Simulation summary

mercury oxide [No. 154], +0.75% uniaxial strain along [1-100]; HSE06@PBE; calculated band gap 2.19 eV; vs observed: unstrained HgO (Pnma): band gap = 2.15 eV (300 K)
AgI [Fm-3m]; HSE06 hybrid DFT; calculated band gap 1.63 eV; vs observed: AgI (wurtzite, P63mc): band gap = 2.8 eV (300 K)
hafnium tin sulfide HfSnS4 [No. 164], +1% uniaxial strain along [11-20], other dimensions held; DFT (PBE); calculated band gap 0.90 eV
intermetallic Y2MnCoPb2 [No. 115]; DFT (PBE); calculated band gap 0.00 eV
ordered Mg0.5Cd0.5Se0.75Te0.25 [No. 8], +1.2% biaxial strain in the (001) plane; HSE06@PBE; calculated band gap 1.75 eV
ordered RbTa0.5Nb0.5O3 [No. 225]; GW (G0W0 from PBE); calculated band gap 2.49 eV
Al3B5N8 [P3m1], at 1 GPa; PBE+D3(BJ); calculated band gap 0.00 eV
Ba2MgB6O12 [R-3], at 3 GPa; DFT (PBE); calculated band gap 5.44 eV; vs observed: Ba2MgB6O12 (R-3) at ambient pressure: optical gap = 6.97 eV (single crystal, UV transmission cut-off)
intermetallic IrAl [No. 156]; DFT-LDA; calculated band gap 0.00 eV
intermetallic CoPtAl2 [No. 44]; DFT (PBEsol); calculated band gap 0.00 eV
GeZr3O8 [Pmmm], on the lattice of HfZr3O8; PBE0; calculated band gap 3.04 eV
copper nickel selenide Cu2NiSe3 [No. 187], at 1.5 GPa; HSE06 hybrid DFT; calculated band gap 0.00 eV